First-principles data

Task: estimate the DFT-PBE result for In2GaAlSb4 (space group Cm, monoclinic).
Answer: volume 33.2 A^3/atom

Q: What does DFT (r2SCAN) give for Ag4CrSnO6 (space group P6_322, hexagonal)?
A: The total magnetic moment per atom is 0.17 μB per atom.

Q: What does PET-OMAD-S (machine-learned potential) give for CdHgZn2Te4 (space group P3m1, trigonal)?
A: The formation energy is -0.31 eV/atom.

Task: estimate the MACE-MPA-0+D3(BJ) (machine-learned potential) result for MgH2MoO5 (space group P-1, triclinic) (uniaxially strained by +2% along [001]).
Answer: volume 12.3 A^3/atom
In experiments on unstrained MgH2MoO5 (P-1), the volume is 11.79 Å³/atom (diffraction).

Task: estimate the hybrid DFT (HSE06) result for MoAsF (space group R3m) (+0.75% uniaxial strain along [1-100]).
Answer: calculated direct band gap 2.162 eV

Task: estimate the DFT (r2SCAN) result for MgZn3O4 (space group I-42m).
Answer: a-axis lattice constant 4.561 Å, lattice parameter c 9.106 Å, calculated density 4.987 g/cm3 and average distance from each atom to its closest neighbor 1.967 Å

Task: estimate the GW (G0W0 from PBE) result for MoWS2Se2 (space group P-6m2, hexagonal) ((0001)-plane biaxial strain: -0.75%) (remark: doubtful).
Answer: calculated bandgap 1.74 eV
When MoWS2Se2 (alloy, P63/mmc) is measured, the optical gap is 1.74 eV (nanostructure, UV-Vis absorbance).

Task: estimate the DFT (r2SCAN) result for LaFe2Si2 (space group I4/mmm, tetragonal) (lattice parameters set to LaRu2Si2 values).
Answer: calculated bandgap 0.00 eV